DFT results

When Al substituting for Si (next to 4 Si) in Si3C [P-4m2] (16.7% Al doping) is calculated with GFN1-xTB (tight binding) (remark: doubtful: it relaxed to a cell whose proportions differ from the given one's by over 8%), the DOS within ~0.4 eV of E_F is 0.310 states/eV per atom. When RhCo [C2/m] is calculated with GGA-PBEsol (remark: without LO-TO splitting), the ω_max(Γ) is 295 1/cm. We ran r2SCAN meta-GGA on TiN(10-10) surface [P6_3/mmc] (10.1 Å thick film) and found that its DOS within ~0.2 eV of E_F is 0.395 states/eV per atom. When the (001) surface of lautite (CuAsS) [Pnma] (8.0 Å thick film) is calculated with GGA-PBEsol, the work function Φ is 4.91 eV. When the (11-20) surface of LiMgH3 [R3c] (7.4 Å film) is calculated with PBE+D3, the theoretical band-gap energy is 3.09 eV. When the neutral O vacancy in B1 BaO (32-atom simulation cell) is calculated with r2SCAN meta-GGA (remark: doubtful: the moment doesn't fit the electron count, so bands are partly filled on this k-mesh), the total spin moment per cell is 1.727 μ_B and the maximum site-projected spin moment is 0.031 μ_B. When Ga4Sb3P [P-43m] is calculated with GGA-PBEsol, the K_0 is 58 GPa. When a (110) film of AlAs (about 10 Å thick) is calculated with GGA-PBE, the electron affinity is 4.51 eV. We ran GGA-PBEsol on the neutral P vacancy in Al3InP4 [P-43m] (32-atom simulation cell) (remark: doubtful) and found that its total spin moment per cell is 1 μ_B. When Y2ScAlN4 [R3m] is calculated with GGA-PBEsol, the K_0 is 192 GPa. We ran r2SCAN meta-GGA on the neutral Sn self-interstitial in SnSi2Ge3 [Cm] (36-atom cell, chemical potentials of the pure elements) (remark: doubtful) and found that its E_f is 3.93 eV. In experiments on LiC (Immm), the volume is 11.99 Å³/atom (diffraction). We ran r2SCAN meta-GGA on LiC [Immm] and found that its average volume per atom is 11.8 Å^3/atom. When Ca3Hg3As2P [P3] is calculated with GGA-PBE, the DOS within ~0.4 eV of E_F is 0.389 states/eV per atom. When zinc-blende BP(110) surface (6.4 Å thick film) is calculated with SevenNet-l3i5 (machine-learned potential), the surface energy is 1.61 J/m². We ran MACE-MPA-0 (machine-learned potential) on Sn2Mo2Se7S [Pm] (remark: doubtful: it includes the strain energy of another functional's geometry) and found that its ΔE_f is -0.33 eV per atom. When CrNbC2 [P-6m2] is calculated with GGA-PBEsol, the theoretical band-gap energy is 0.00 eV.